Crystal  Space group  Functional  Volume per atom [A^3/atom]  lab value
TiSi2  Fm-3m  LDA  17  TiSi2 (Fddd): volume 14.14 Å³/atom (diffraction)
HfSi2  P6/mmm  PET-MAD-S 1.6 (machine-learned potential)  16  HfSi2 (Cmcm): volume 16.23 Å³/atom (diffraction)
CsCl-type AgMg  -  r2SCAN  18  volume 18.00 Å³/atom (diffraction)
O4TaV  P21/c  PBEsol  11  -